Calculated properties

CaMo2O4 (I41/amd) | GGA-PBEsol (remark: without LO-TO splitting) | top optical phonon 590 cm-1
La3Tl3S3Te2Se (Cm) | r²SCAN | hole mass (harmonic mean over directions) 0.454 m_e | highest zone-centre vibration of the computed cell 221.7 cm⁻¹ | energy of mixing from LaTlSSe and LaTlSTe in the R3m structure 1.664 meV/atom
CuScO2 (C2/m) | GGA-PBEsol | highest zone-centre vibration of the computed cell 692.3 cm⁻¹
CdCoS2 (P-4m2) | rVV10 (remark: not the ground state) | bulk modulus 31 GPa
double perovskite Ba2LuSbO6 | r²SCAN | theoretical band gap 4.3 eV
TiMoSi2 (Pmm2) | r2SCAN+rVV10 | density of states within about 0.2 eV of the Fermi level 0.423 states/eV per atom | mean Fermi velocity 5.662 10⁵ m/s | Drude plasma energy (mean over directions) 5.501 eV | resistivity times mean free path, ρλ (mean over directions) 10.95 10⁻¹⁶ Ω m²
ZnO | GGA-PBEsol (remark: without LO-TO splitting) | top optical phonon 530 cm-1; vs experiment: highest zone-centre phonon 552 cm⁻¹ (the silent B1 mode, at 10 K, by inelastic neutron scattering, on a single crystal)
ε-FeSi (P213) | MS-B86bl | energy relative to the CsCl type structure 13.37 meV/atom